{"compound": "cubic cadmium fluoride", "system": "(110) surface, 3.8 Å film", "measured": "CdF2 (fluorite, Fm-3m): electron affinity = 4 eV (single crystal, photoemission yield)", "method": "r2SCAN+D3(BJ)", "E_vac − E_CBM [eV]": 4.13}
{"compound": "TiNbO4", "space_group": "I-4m2", "system": "(100) surface, 7.8 Å film", "method": "DFT-PBEsol", "density of states within about 0.2 eV of the Fermi energy [states/eV per atom]": 0.179}
{"compound": "Cr₄O₄Br₃Cl", "system": "two-dimensional (2D) nanosheet", "method": "DFT-PBEsol", "remark": "doubtful", "valence band maximum below the vacuum level [eV]": 5.13}
{"compound": "MgCdZn₄O₆", "space_group": "#8", "method": "SevenNet-l3i5 (machine-learned potential)", "K0 [GPa]": 120}
{"compound": "AuCuSn₂", "space_group": "#58", "method": "DFT-PBEsol", "E_form [eV per atom]": -0.15}
{"compound": "palladium(II) selenide", "space_group": "#164", "system": "neutral missing Pd atom (VPd), 36-atom cell, Se-rich", "method": "DFT-PBEsol", "formation enthalpy [eV]": -0.21}
{"compound": "Ga2PN", "space_group": "P-4m2", "method": "optB88-vdW", "volume per atom [A^3/atom]": 16.1}
{"compound": "lanthanum silver oxysulfide", "space_group": "#129", "system": "(100) surface, 8.1 Å film", "method": "HSE06@PBE", "E_vac − E_CBM [eV]": 2.45}
{"compound": "Ba₃SrIn₂Ta₂O₁₂", "space_group": "#107", "method": "DFT-PBE", "E_form [eV per atom]": -2.60}
{"compound": "ZrMoTe₄", "space_group": "#11", "system": "substitutional Ta on the Zr site (TaZr), 12.5% Ta", "method": "rVV10", "density of states within about 0.4 eV of the Fermi energy [states/eV per atom]": 0.461}
{"compound": "TiCu", "space_group": "#187", "measured": "TiCu (P4/nmm): formation enthalpy = -22.2 kJ/mol (powder, calorimetry)", "method": "PET-MAD-S 1.6 (machine-learned potential)", "E_form [eV per atom]": 0.13}
{"compound": "WSiC₂", "space_group": "#160", "system": "(112̄0) surface, 4.6 Å film", "method": "rev-vdW-DF2", "calculated band gap Eg [eV]": 0.00}